DFT results

HSE predicts that monoclinic Ga2Se5 [P21] has a computed least direct gap of 2.02 eV.
HSE gives trigonal Al2CF2 [P3m1] a computed least direct gap of 1.84 eV.
r²SCAN+rVV10 gives orthorhombic SnCs2S3 [Cmcm] a computed least direct gap of 1.61 eV.
HSE gives monoclinic SnZrO4 [P2/c] a computed least direct gap of 5.47 eV.
HSE gives NbTcO6 [P1] a computed least direct gap of 2.39 eV.
HSE gives monoclinic zinc hexathiohypodiphosphate [C2/m] a computed least direct gap of 3.58 eV.
HSE predicts that monoclinic NaH3SSe [C2/m] has a computed least direct gap of 4.07 eV.
HSE predicts that β-cuprous tetrachloroaluminate has a computed least direct gap of 4.61 eV. Experiment gives CuAlCl4 (P-42c) an optical gap of 4.3 eV (powder, diffuse reflectance edge).
HSE gives trigonal thallium pyrovanadate [P-3m1] a computed least direct gap of 3.29 eV.
HSE predicts that NaAuO2 [C2/m] has a computed least direct gap of 3.49 eV and a density of 7.70 g/cm³.
HSE gives cubic Pb2Na2O3 [I213] a computed least direct gap of 1.93 eV.
HSE gives orthorhombic BiAgSCl2 [Cmcm] a computed least direct gap of 1.97 eV.
HSE gives γ-PdCl2 [P21/c] a computed least direct gap of 2.46 eV.
HSE gives Pb2(BO3)F [Cm] a computed least direct gap of 4.87 eV and a density of 6.50 g/cm³.
HSE predicts that tetragonal Ga2CdSiAs4 [I-42m] has a computed least direct gap of 1.14 eV, a density of 5.12 g/cm³ and an energy above competing phases of 10 meV/atom.
HSE gives Li2GeI4 [Imma] a computed least direct gap of 3.26 eV and a computed band gap with spin-orbit coupling of 2.78 eV.
HSE gives tetragonal SnHgK2Te4 [I-42m] a computed least direct gap of 1.36 eV.
HSE gives monoclinic LiRbSiO3 [Cc] a computed least direct gap of 6.41 eV.
HSE gives Na2SrSbH [P42/mmc] a computed least direct gap of 1.40 eV and a computed band gap with spin-orbit coupling of 0.80 eV.
HSE gives In2AsSeBr [P3m1] a computed least direct gap of 0.82 eV, a density of 5.06 g/cm³ and an energy above competing phases of 70 meV/atom.
HSE predicts that monoclinic Nb2O2Cl3F [C2] has a computed least direct gap of 1.82 eV.
r²SCAN predicts that tetragonal CaLiCsS2 [I-4m2] has a computed least direct gap of 3.99 eV.
HSE predicts that Cr2SeS2 [C2/c] has a computed least direct gap of 1.18 eV.
HSE predicts that InBr [Pm-3m] has a computed least direct gap of 1.40 eV. When InBr (Cmcm) is measured, the smallest direct gap is 2.33 eV (2 K, polarised reflection).